First-principles data

When PdIrGe (P4/nmm) is calculated with SevenNet-l3i5 (machine-learned potential) (remark: without LO-TO splitting), the highest optical phonon frequency at Γ is 248 1/cm.
We ran PBE on cubic PbTiO₃ (No. 221) (remark: without LO-TO splitting) and found that its highest optical phonon frequency at Γ is 460 1/cm. Measurements on PbTiO3 (tetragonal perovskite, P4mm) find a highest zone-centre phonon of 626.8 cm⁻¹ (ceramic, 300 K, unpolarised Raman).
When LiSi (No. 227) is calculated with PBEsol (remark: without LO-TO splitting), the highest optical phonon frequency at Γ is 352 1/cm.
When Cd2STe (P3m1) (+1.5% biaxial strain in the (0001) plane, other dimensions held) is calculated with PBEsol (remark: without LO-TO splitting), the highest optical phonon frequency at Γ is 251 1/cm.
When a sheet of Sb2SSeTe (+1.5% biaxial strain in its plane) is calculated with MACE-MPA-0 (machine-learned potential) (remark: without LO-TO splitting), the highest optical phonon frequency at Γ is 214 1/cm.
We ran LAK on cubic LiNbO₃ (remark: without LO-TO splitting) and found that its highest optical phonon frequency at Γ is 536 1/cm. As measured, LiNbO3 (R-3) has a highest zone-centre phonon of 738 cm⁻¹ (powder, Raman scattering).
We ran LDA on InBSb₂ (No. 160) (remark: without LO-TO splitting) and found that its highest optical phonon frequency at Γ is 531 1/cm.
When hexagonal La₂O₃ is calculated with PET-OMAD-S (machine-learned potential) (remark: doubtful: it relaxed to a cell whose proportions differ from the given one's by over 8%; without LO-TO splitting), the highest optical phonon frequency at Γ is 355 1/cm. When it is measured, the highest zone-centre phonon is 408 cm⁻¹ (single crystal, Raman spectroscopy).